Calculated properties

With LAK, we obtain for Pb2TiTaO6 in Fm-3m (at 4 GPa) an atomic volume of 12.9 Å³/atom.

With PBE, we obtain for BaHgPbSe3 in P-6 (at 2 GPa) an atomic volume of 31.9 Å³/atom.

In the lab, HgS (F-43m) shows a volume of 25.05 Å³/atom (diffraction). Calculations on HgS (mercury sulfide) in P6_3mc with PBE yield an atomic volume of 27.1 Å³/atom.

Calculations on Sr4ZrTi3O12 in Pmmm with r2SCAN yield an atomic volume of 12.6 Å³/atom.